First-principles data

Calculations on LiCaLaN2 (#156) with GGA-PBEsol yield a calculated band gap of 1.59 eV.

Calculations on CH2N2 (#4) with HSE yield a calculated band gap of 3.46 eV.

Calculations on 2H-molybdenum ditelluride (#194) (start: r²SCAN) with GW (G0W0 from r2SCAN) yield a calculated band gap of 0.99 eV. As measured, MoTe2 (P63/mmc) has a band gap of 0.83 eV (2H hexagonal).

With HSE, we obtain for calcium thiocyanate (#71) a calculated band gap of 3.44 eV.

With HSE, we obtain for Na3Nb3O6(BO3)2 (#189) a calculated band gap of 3.44 eV.

With r2SCAN+rVV10, we obtain for NaLi2Al3F12 (C2/c) a calculated band gap of 7.98 eV.

Calculations on Cs2CaSnO4 (#13) with DD-r2SCANH with spin-orbit coupling yield a calculated band gap of 5.11 eV.

With HSE, we obtain for KNa4Cl5 (#166) a calculated band gap of 6.54 eV.

With r²SCAN, we obtain for TiW2C3 (#166) a calculated band gap of 0.00 eV.

Calculations on CsMnSb (#129) with HSE yield a calculated band gap of 1.40 eV.

With HSE06+D3, we obtain for Bi4GeTe6S (#164) a calculated band gap of 0.57 eV.

With r²SCAN, we obtain for rhenium pentoxide (#10) (NM calculation) a calculated band gap of 0.00 eV.

With HSE, we obtain for RbAg3TeSe (#12) a calculated band gap of 0.76 eV.

With r²SCAN, we obtain for Mg2NiZn3 (#194) a calculated band gap of 0.00 eV.

Calculations on Rb2BeTiO4 (#216) with HSE yield a calculated band gap of 5.33 eV.

Calculations on PbBi2S4 (#166) with HSE yield a calculated band gap of 1.34 eV.

Calculations on HgGeSe3 (#20) with HSE yield a calculated band gap of 1.68 eV.

Calculations on GeH3F (#36) with HSE yield a calculated band gap of 6.63 eV.

Calculations on La3Y3Ir2 (#11) with r²SCAN yield a calculated band gap of 0.00 eV.

Calculations on Sc2CS (R-3m) with HSE yield a calculated band gap of 0.22 eV.

With r²SCAN, we obtain for KBeNbO4 (#33) a calculated band gap of 5.32 eV.

Calculations on Sb2Se2S (#166) with HSE yield a calculated band gap of 0.16 eV. In the lab, Sb2Se2S (alloy, Pnma) shows a band gap of 1.25 eV (nanostructure, optical absorption).

Calculations on InSnSbO6 (#149) with HSE yield a calculated band gap of 3.01 eV.

With evGW0, we obtain for caesium dichloroiodide (#166) a calculated band gap of 5.04 eV.

Calculations on tellurium monoiodide (#166) with optB86b-vdW yield a calculated band gap of 0.15 eV. In experiments on TeI (P-1), the band gap is 1.1 eV (300 K, thermal activation).

With r²SCAN, we obtain for LiVN2 (#122) a calculated band gap of 1.65 eV.

Calculations on LaGaO3 (P4/mbm) with HSE yield a calculated band gap of 4.72 eV. As measured, LaGaO3 (Pnma) has a band gap of 4.4 eV.

With HSE, we obtain for Cs2BeGeSe4 (#70) a calculated band gap of 2.90 eV.

Calculations on SrCN2 (I4/mcm) with HSE yield a calculated band gap of 4.26 eV.

Calculations on BaPb2S3 (#139) with G0W0 with spin-orbit coupling yield a calculated band gap of 1.45 eV.

Calculations on HgCd2Br6 (#12) with HSE yield a calculated band gap of 3.15 eV.

Calculations on praseodymium oxyselenide (#38) with HSE (remark: 4f levels left out) yield a calculated band gap of 3.26 eV.